{"compound": "Ga2AlSbTe3", "space_group": "Cm, no. 8", "method": "PET-OMAD-S (machine-learned potential)", "shear modulus (Hill average) [GPa]": 19.13, "Young's modulus (Hill average) [GPa]": 47.19, "Poisson's ratio (Hill average)": 0.233, "longitudinal speed of sound in a polycrystal [km/s]": 3.235, "transverse speed of sound in a polycrystal [km/s]": 1.909, "elastic Debye temperature [K]": 201.9}
{"compound": "α-silver gallium oxide", "system": "uniaxial [0001] strain of -3%", "observed": "unstrained AgGaO2 (3-layer polytype, R-3m): a = 2.991, c = 18.555 Å (powder XRD)", "method": "r2SCAN meta-GGA", "lattice constant a [Å]": 3.015, "lattice constant c [Å]": 18.07, "density [g/cm³]": 7.339, "mean distance to the nearest neighbour [Å]": 2.005, "shortest distance from Ag to its first shell of neighbours [Å]": 2.047, "longest distance from Ag to its first shell of neighbours [Å]": 2.047}
{"compound": "Sc3Ir2Tl", "space_group": "P4/mmm, no. 123", "method": "r2SCAN meta-GGA", "lattice constant a [Å]": 3.143, "lattice constant c [Å]": 11.49, "density [g/cm³]": 10.59, "mean distance to the nearest neighbour [Å]": 2.828, "mean distance from Ir to its 8 nearest neighbours [Å]": 2.780}
{"compound": "InGaAl3Sb5", "space_group": "Imm2, no. 44", "method": "r2SCAN meta-GGA", "remark": "doubtful", "mean electronic relative permittivity": 11.90, "long-wavelength refractive index (mean over directions)": 3.450}
{"compound": "In4NPAs2", "space_group": "I-4, no. 82", "method": "PBE0", "calculated smallest direct gap [eV]": 0.743}
{"compound": "V2ZrN", "space_group": "Cmmm, no. 65", "method": "rMS-RPBEl", "volume [Å³ per atom]": 13.5}
{"compound": "1T-palladium diselenide", "system": "pressure: 20 GPa", "observed": "PdSe2 (distorted pyrite-type orthorhombic, Pbca) at ambient pressure: density = 6.77 g/cm³", "method": "DFT (PBEsol)", "lattice constant a [Å]": 3.606, "lattice constant c [Å]": 4.348, "density [g/cm³]": 8.964, "mean distance to the nearest neighbour [Å]": 2.441, "shortest distance from Pd to its first shell of neighbours [Å]": 2.441, "longest distance from Pd to its first shell of neighbours [Å]": 2.441}
{"compound": "MgCdHgTe3", "space_group": "P-4m2, no. 115", "method": "r2SCAN meta-GGA", "remark": "without LO-TO splitting", "highest zone-center phonon [cm⁻¹]": 275}
{"compound": "Al2S2IBr", "space_group": "Cm, no. 8", "method": "HSE06+D3", "remark": "without LO-TO splitting", "highest zone-center phonon [cm⁻¹]": 499}
{"compound": "Ti2Au2CuZnAl2", "space_group": "P-4m2, no. 115", "method": "r2SCAN meta-GGA", "volume [Å³ per atom]": 15.4}
{"compound": "InAlO3", "space_group": "R32, no. 155", "method": "HISS", "calculated band gap [eV]": 5.33}
{"compound": "CsBiS2", "space_group": "R-3m, no. 166", "method": "r2SCAN meta-GGA", "hole mass (harmonic mean over directions) [m_e]": 0.849}